DFT results

Within r2SCAN, AlIn₄PAs₄ in Imm2 (uniaxially strained by +1% along [100]) is found to have an energy relative to the unstrained cell of 0.721 meV/atom and a uniaxial stress, positive in tension of 0.861 GPa.

Within HSE06, Al2TeSe4 in I4/m (at 1 GPa) is found to have a calculated band gap of 2.21 eV.

Pb₂Zn₄Se₄TeS in Cm was studied in PET-MAD-S 1.6 (machine-learned potential), where its volume equals 28.0 Å³/atom.

Within PBEsol, CaGeN in P4/nmm is found to have a density of states within about 0.2 eV of the Fermi level of 0.172 states/eV per atom.

Nb3CO2 in Amm2 was studied in optPBE-vdW, where its density of states within about 0.4 eV of the Fermi level equals 0.432 states/eV per atom.

Co₂BaGeP in I4mm was studied in r2SCAN, where its density of states within about 0.2 eV of the Fermi level equals 0.458 states/eV per atom, its Drude plasma energy (mean over directions) equals 3.490 eV, its Drude plasma energy (in the basal plane) equals 3.834 eV, its Drude plasma energy (along c) equals 2.675 eV, its resistivity times mean free path, ρλ (mean over directions) equals 20.21 10⁻¹⁶ Ω m² and its resistivity times mean free path, ρλ (in the basal plane) equals 16.45 10⁻¹⁶ Ω m².

HfSn2Te6 in P-3m1 (-1% biaxial strain in the (0001) plane) was studied in r2SCAN+D3(BJ), where its lattice constant a equals 4.023 Å, its lattice constant c equals 20.44 Å, its density equals 6.849 g/cm³, its mean distance to the nearest neighbour equals 2.915 Å, its shortest distance from Te to its first shell of neighbours equals 2.893 Å and its longest distance from Te to its first shell of neighbours equals 2.929 Å.

ordered TiTe₀.₅Se₂.₅ in Pm was studied in HSE06+D3(BJ), where its density of states within about 0.4 eV of the Fermi level equals 0.125 states/eV per atom and its energy of mixing from TiSe3 and TiTe3 in the P21/m structure equals 11.64 meV/atom.

Cu₂ScBaSi₂ in P3̄m1 was studied in MACE-MPA-0 (machine-learned potential), where its formation energy equals -0.51 eV/atom.

Within AM05, Zn₃BeS₃Se in R3m is found to have a formation energy of -0.74 eV/atom.

Within r2SCAN+D3(BJ)-ATM+SOC, RhYC₂ in Amm2 is found to have a density of states within about 0.2 eV of the Fermi level of 0.180 states/eV per atom.

Within r2SCAN+rVV10, InRh₂Fe in P4/mmm is found to have a formation energy of -0.36 eV/atom.

Within r2SCAN, Sc₄SiSe₃ in I4/mmm (uniaxial ε_[100] = +2%, ε⊥ = 0) (remark: without LO-TO splitting) is found to have a highest zone-center phonon frequency of 366 cm-1.

Within r2SCAN, InAlY₂O₆ in Cm (-3% isotropic strain within the (100) plane) is found to have a calculated smallest direct gap of 3.527 eV.

Within HSE06, Tl₂SiSe₃ in P1̄ (-2.4% isotropic strain within the (001) plane) is found to have a volume of 30.4 Å³/atom.

Ni₅Ta in F4̄3m was studied in r2SCAN+rVV10, where its formation energy equals -0.21 eV/atom.

Within LDA, Al₃GaIn₂Sb₆ in P4̄m2 (remark: doubtful) is found to have a mean electron effective mass of 0.06 m_e.

Within PBEsol, Al₂BaSi₂ in I4/mmm is found to have a resistivity times mean free path, ρλ (along c) of 19.67 10⁻¹⁶ Ω m².

Al5P3Sb2 in R3m was studied in r2SCAN, where its lowest optical phonon at the zone centre (negative if imaginary) equals 44.89 cm⁻¹.

Within HSE06, TlRbS₂ in P6̄m2 is found to have a calculated band gap of 2.19 eV.

Within PBEsol, Rh₄Ti in I4/mmm is found to have a lowest optical phonon at the zone centre (negative if imaginary) of 73.29 cm⁻¹.

Within r2SCAN, Ni₂AgAu₃ in P4/mmm is found to have a formation energy of 0.07 eV/atom.

Within GW (G0W0@r2SCAN), BiIn₂SbSe₄Te₂ in Cm is found to have a calculated band gap of 0.53 eV.

Within r2SCAN, KSO₄ in P1̄ is found to have a volume of 15.1 Å³/atom. Measurements on it find a volume of 14.60 Å³/atom (diffraction).

nickel metasilicate in R3̄ (uniaxial ε_[0001] = -2.25%, ε⊥ = 0) was studied in SCAN, where its net magnetic moment equals 0.40 μB/atom.

ZnSr₂O₂I₂ in C2/m was studied in DD-r2SCANH, where its calculated smallest direct gap equals 5.649 eV.

SnRbAs in R3m was studied in LDA, where its mean electron effective mass equals 0.07 m_e.

Within HISS, Pb2Cd2S3Te in R3m is found to have a mean electron effective mass of 0.74 m_e.

Within rMS-RPBEl, W₂Mo in Cmme is found to have a density of states within about 0.2 eV of the Fermi level of 0.507 states/eV per atom.

TiWRu2 in Cmcm was studied in HISS, where its volume equals 14.3 Å³/atom.

TiAgNaF₆ in P312 was studied in HSE06, where its calculated band gap equals 4.73 eV.

ZnLiNaGeSe₄ in Pc was studied in PBEsol, where its elastic Debye temperature equals 186.6 K.